First-principles data

With DFT (PBE), we obtain for the Fe-Mn-Pd-Ni compound FeMnPdNi in Pmmm (under uniaxial strain of +2% in the [010] direction) a lattice constant a of 3.620 Å, a lattice constant b of 3.863 Å, a lattice constant c of 3.780 Å, a density of 8.666 g/cm³, a mean distance to the nearest neighbour of 2.617 Å and a shortest distance from Mn to its first shell of neighbours of 2.617 Å.
With DFT (PBEsol), we obtain for Li$_8$HfO$_6$ (lithium hafnium oxide) in R$\bar{3}$ (at 9 GPa) a lattice constant a of 5.303 Å, a lattice constant c of 14.98 Å, a density of 4.505 g/cm³ and a mean distance to the nearest neighbour of 1.875 Å.
With PBE+D3(BJ), we obtain for Mo3ReS8 in P-6m2 a lattice constant a of 3.145 Å, a lattice constant c of 24.00 Å, a density of 5.901 g/cm³, a mean distance to the nearest neighbour of 2.398 Å, a shortest distance from S to its first shell of neighbours of 2.397 Å and a longest distance from S to its first shell of neighbours of 2.400 Å.
With DFT (PBEsol), we obtain for ZnTe (zinc telluride) in P6$_3$mc a lattice constant a of 4.286 Å, a lattice constant c of 14.05 Å, a density of 5.734 g/cm³ and a mean distance to the nearest neighbour of 2.625 Å. Measurements on ZnTe (cubic, F-43m) find a density of 5.67 g/cm³ (single crystal).
Calculations on the Ag-Cu-Ni-In compound Ag$_4$CuNiIn$_2$ in Pmm2 with DFT (PBE) yield a lattice constant a of 4.681 Å, a lattice constant b of 5.676 Å, a lattice constant c of 5.173 Å, a density of 9.464 g/cm³ and a mean distance to the nearest neighbour of 2.816 Å.
Calculations on cubic Fe$_3$O$_4$ (at 8 GPa) with DFT (PBEsol) yield a lattice constant a of 8.156 Å, a density of 5.669 g/cm³, a mean distance to the nearest neighbour of 1.879 Å, a shortest distance from Fe to its first shell of neighbours of 1.830 Å, a longest distance from Fe to its first shell of neighbours of 2.003 Å and a change in volume of -3.959 %. In experiments on Fe3O4 (cubic, Fd-3m) at ambient pressure, the density is 5180 kg/m³ (293 K). In experiments on Fe3O4 (inverse spinel, Fd-3m) at ambient pressure, a = 8.394 Å.
Calculations on ZrPt$_3$Si$_3$Ge in Pm (at 12 GPa) with DFT (PBEsol) yield a lattice constant a of 5.511 Å, a lattice constant b of 3.793 Å, a lattice constant c of 5.747 Å, a density of 11.76 g/cm³, a mean distance to the nearest neighbour of 2.454 Å and a shortest distance from Ge to its first shell of neighbours of 2.435 Å.
Calculations on Cs$_2$SnBrClI$_4$ in I4mm (-1.5% equibiaxial strain in (001)) with r2SCAN meta-GGA yield a lattice constant a of 8.109 Å, a lattice constant c of 11.52 Å, a density of 4.417 g/cm³, a mean distance to the nearest neighbour of 3.023 Å, a shortest distance from Br to its first shell of neighbours of 2.668 Å and a longest distance from Br to its first shell of neighbours of 2.668 Å.
Calculations on AuC$_6$ (gold carbide) in P6/mmm (at 6 GPa) with DFT (PBEsol) yield a lattice constant a of 4.246 Å, a lattice constant c of 4.822 Å, a density of 5.933 g/cm³, a mean distance to the nearest neighbour of 1.605 Å, a shortest distance from C to its first shell of neighbours of 1.406 Å and a longest distance from C to its first shell of neighbours of 1.420 Å.
Calculations on WV$_3$SeTe$_7$ in Pm (+1% equibiaxial strain in (001)) with r2SCAN+rVV10 yield a lattice constant a of 6.404 Å, a lattice constant b of 3.486 Å, a lattice constant c of 13.17 Å, a density of 7.390 g/cm³, a mean distance to the nearest neighbour of 2.658 Å and a shortest distance from Te to its first shell of neighbours of 2.628 Å.
With DFT (PBEsol), we obtain for HfTa$_3$O$_8$ (hafnium tantalum oxide) in Pmmm (under uniaxial strain of -3% in the [010] direction) a lattice constant a of 3.042 Å, a lattice constant b of 6.688 Å, a lattice constant c of 6.919 Å, a density of 10.02 g/cm³, a mean distance to the nearest neighbour of 2.007 Å and a shortest distance from O to its first shell of neighbours of 1.971 Å.
With DFT (PBE), we obtain for InS (indium sulfide) in I4/mcm (under uniaxial strain of -0.75% in the [001] direction) a lattice constant a of 7.956 Å, a lattice constant c of 6.622 Å, a density of 4.655 g/cm³, a mean distance to the nearest neighbour of 2.711 Å, a shortest distance from S to its first shell of neighbours of 2.510 Å and a longest distance from S to its first shell of neighbours of 2.510 Å. Experiment gives unstrained InS (Pnnm) a density of 5.18 g/cm³.
Calculations on Cd3B2Pb3C2 in P-6m2 (at 4 GPa) with DFT (PBE) yield a lattice constant a of 3.922 Å, a lattice constant c of 14.23 Å, a density of 8.795 g/cm³, a mean distance to the nearest neighbour of 2.383 Å, a shortest distance from Pb to its first shell of neighbours of 2.264 Å and a longest distance from Pb to its first shell of neighbours of 2.545 Å.
Calculations on Pb2AsTaO6 in Amm2 with DFT (PBEsol) yield a lattice constant a of 8.148 Å, a lattice constant b of 5.776 Å, a lattice constant c of 6.194 Å, a density of 8.730 g/cm³, a mean distance to the nearest neighbour of 1.959 Å and a shortest distance from As to its first shell of neighbours of 1.794 Å.
With DFT (PBE), we obtain for chalcopyrite AgAlTe$_2$ a lattice constant a of 6.409 Å, a lattice constant c of 12.24 Å, a density of 5.152 g/cm³, a mean distance to the nearest neighbour of 2.699 Å, a shortest distance from Te to its first shell of neighbours of 2.661 Å and a longest distance from Te to its first shell of neighbours of 2.812 Å. Measurements on it find a = 6.29, c = 11.83 Å (experiment).
Calculations on the W-Pb compound WPb$_2$ in P6$_2$22 with DFT (PBE) yield a lattice constant a of 5.572 Å, a lattice constant c of 7.628 Å, a density of 14.53 g/cm³, a mean distance to the nearest neighbour of 2.995 Å, a shortest distance from W to its first shell of neighbours of 2.995 Å and a longest distance from W to its first shell of neighbours of 3.244 Å.
Calculations on In$_2$GaAlSbAs$_3$ in Cm (under uniaxial strain of -4.5% in the [100] direction) with DFT (PBEsol) yield a lattice constant a of 13.45 Å, a lattice constant b of 4.267 Å, a lattice constant c of 7.432 Å, a density of 5.306 g/cm³, a mean distance to the nearest neighbour of 2.524 Å and a shortest distance from Al to its first shell of neighbours of 2.420 Å.
With DFT (PBEsol), we obtain for VNbO4 in Cmmm (+2% biaxial strain in the (010) plane) a lattice constant a of 6.702 Å, a lattice constant b of 6.604 Å, a lattice constant c of 3.009 Å, a density of 5.182 g/cm³, a mean distance to the nearest neighbour of 1.990 Å and a shortest distance from V to its first shell of neighbours of 1.975 Å.
With DFT (PBE), we obtain for Na2LiAg2F5 in Imm2 (at 12 GPa) a lattice constant a of 2.986 Å, a lattice constant b of 4.582 Å, a lattice constant c of 16.71 Å, a density of 5.284 g/cm³, a mean distance to the nearest neighbour of 2.155 Å and a shortest distance from F to its first shell of neighbours of 1.922 Å.
With DFT (PBE), we obtain for the Mn-Fe-Pt compound MnFePt in Fmm2 (under uniaxial strain of -4.5% in the [001] direction) a lattice constant a of 3.882 Å, a lattice constant b of 3.888 Å, a lattice constant c of 10.29 Å, a density of 13.08 g/cm³, a mean distance to the nearest neighbour of 2.537 Å and a shortest distance from Fe to its first shell of neighbours of 2.484 Å.
With DFT-LDA, we obtain for SnGe$_5$N$_8$ in R$\bar{3}$m (at 2 GPa) a lattice constant a of 5.851 Å, a lattice constant c of 14.45 Å, a density of 6.904 g/cm³, a mean distance to the nearest neighbour of 1.927 Å, a shortest distance from Sn to its first shell of neighbours of 2.085 Å and a longest distance from Sn to its first shell of neighbours of 2.085 Å.
With DFT (PBEsol), we obtain for La$_2$NiZnO$_6$ (lanthanum nickel zinc oxide) in R$\bar{3}$ a lattice constant a of 5.497 Å, a lattice constant c of 13.02 Å, a density of 7.281 g/cm³, a mean distance to the nearest neighbour of 2.000 Å, a shortest distance from Ni to its first shell of neighbours of 1.878 Å and a longest distance from Ni to its first shell of neighbours of 1.878 Å.
Calculations on NiTiCl$_6$ (nickel titanium chloride) in R3 (+1.5% equibiaxial strain in (0001)) with rev-vdW-DF2 yield a lattice constant a of 6.070 Å, a lattice constant c of 17.00 Å, a density of 2.932 g/cm³, a mean distance to the nearest neighbour of 2.359 Å, a shortest distance from Ti to its first shell of neighbours of 2.355 Å and a longest distance from Ti to its first shell of neighbours of 2.357 Å.
With DFT (PBEsol), we obtain for HfPtSi (hafnium platinum silicide) in Pnma (+1% equibiaxial strain in (001)) a lattice constant a of 6.596 Å, a lattice constant b of 3.905 Å, a lattice constant c of 7.448 Å, a density of 13.91 g/cm³, a mean distance to the nearest neighbour of 2.549 Å and a shortest distance from Pt to its first shell of neighbours of 2.461 Å. As measured, HfPtSi (Pnma) has a = 6.549, b = 3.883, c = 7.506 Å (diffraction, on the paper's own axes).
With r2SCAN meta-GGA, we obtain for CuInGeSe$_4$ in I$\bar{4}$ a lattice constant a of 5.803 Å, a lattice constant c of 10.70 Å, a density of 5.224 g/cm³, a mean distance to the nearest neighbour of 2.423 Å, a shortest distance from Se to its first shell of neighbours of 2.386 Å and a longest distance from Se to its first shell of neighbours of 2.615 Å.
Calculations on TaTiN$_2$ (tantalum titanium nitride) in P$\bar{6}$ with DFT (PBEsol) yield a lattice constant a of 5.112 Å, a lattice constant c of 5.674 Å, a density of 9.964 g/cm³, a mean distance to the nearest neighbour of 2.053 Å, a shortest distance from Ti to its first shell of neighbours of 2.106 Å and a longest distance from Ti to its first shell of neighbours of 2.119 Å.
Calculations on cubic Cs₂HgTiF₆ in Fm-3m (under an applied pressure of 3 GPa) with DFT (PBEsol) yield a lattice constant a of 9.218 Å, a density of 5.328 g/cm³, a mean distance to the nearest neighbour of 2.238 Å and a mean distance from the Ti site to its 6 nearest neighbours of 1.865 Å.
With DFT (PBEsol), we obtain for GeSi$_3$O$_8$ in Immm (+1.5% equibiaxial strain in (001)) a lattice constant a of 5.554 Å, a lattice constant b of 6.080 Å, a lattice constant c of 6.011 Å, a density of 4.661 g/cm³, a mean distance to the nearest neighbour of 1.798 Å and a shortest distance from Ge to its first shell of neighbours of 1.878 Å.
Calculations on T′-La2PdO4 in I4/mmm with r2SCAN meta-GGA yield a lattice constant a of 4.066 Å, a lattice constant c of 12.56 Å, a density of 7.168 g/cm³, a mean distance to the nearest neighbour of 2.234 Å, a shortest distance from La to its first shell of neighbours of 2.385 Å and a longest distance from La to its first shell of neighbours of 2.385 Å. Experiment gives it a = 4.055, c = 12.62 Å (diffraction) and a density of 7.177 g/cm³ (powder, X-ray).
With DFT (PBE), we obtain for the Fe-Pt-Ni compound FePtNi in P3m1 (-1% equibiaxial strain in (0001)) a lattice constant a of 2.647 Å, a lattice constant c of 6.408 Å, a density of 13.23 g/cm³, a mean distance to the nearest neighbour of 2.539 Å, a shortest distance from Pt to its first shell of neighbours of 2.647 Å and a longest distance from Pt to its first shell of neighbours of 2.709 Å.
With r2SCAN meta-GGA, we obtain for Hf$_3$CN$_2$ in C2/m a lattice constant a of 16.72 Å, a lattice constant b of 3.222 Å, a lattice constant c of 5.587 Å, a density of 13.47 g/cm³ and a mean distance to the nearest neighbour of 2.257 Å.
With DFT (PBE), we obtain for chrysoberyl (BeAl$_2$O$_4$) a lattice constant a of 9.500 Å, a lattice constant b of 5.529 Å, a lattice constant c of 4.464 Å, a density of 3.597 g/cm³, a mean distance to the nearest neighbour of 1.704 Å and a shortest distance from O to its first shell of neighbours of 1.578 Å. In experiments on it, a = 9.402, b = 5.475, c = 4.426 Å (diffraction, on the paper's own axes) and the density is 3.76 g/cm³ (orthorhombic, theoretical density).